DFT results

Ga2AlAsSb2 [Imm2], (100) surface, 8.5 Å film by PBE -> theoretical direct band gap 0.514 eV
Ta2O5 (0 1 0) [Cmmm], film 19.7 angstroms in thickness by WC -> theoretical direct band gap 1.914 eV; vs expt.: bulk Ta2O5 (Amm2): band gap = 4.0 eV (powder, diffuse reflectance)
ZnTe [F-43m], (110) surface, 13.1 Å film by HSE06@PBE -> theoretical direct band gap 2.443 eV; vs expt.: bulk ZnTe (cubic, F-43m): band gap = 2.26 eV (300 K)
ZnBi2Se4 [R-3m] by LDA+U (remark: doubtful: the gap is so narrow that the bands may be crossed or inverted) -> theoretical direct band gap 0.092 eV
HfPtS4 [C2/m] by HSE06@PBE -> theoretical direct band gap 1.734 eV
Al6P4SbAs [Cm], (010) surface, 17.9 Å film by PBE0@PBE -> theoretical direct band gap 2.385 eV
Ba2HfO4 [I4/mmm] by HSE06@PBE -> theoretical direct band gap 5.174 eV
CsSbO2 (0 0 1) [C2/c], film 9.4 angstroms in thickness by LDA -> theoretical direct band gap 2.347 eV
SnGeO4 (0 1 0) [P21/c], film 9.3 angstroms in thickness by PBE -> theoretical direct band gap 1.238 eV
ZnSiN2 [P3m1], (11-20) surface, 4.6 Å film by PW91 -> theoretical direct band gap 1.157 eV
wurtzite AlAs (10-10) [P63mc], film 17.4 angstroms in thickness by HSE06@PBE -> theoretical direct band gap 2.361 eV; vs expt.: bulk AlAs (cubic, F-43m): smallest direct gap = 2.95 eV
Bi3SbSeTe5 [Cm] by PBEsol (remark: doubtful: the gap is so narrow that the bands may be crossed or inverted) -> theoretical direct band gap 0.137 eV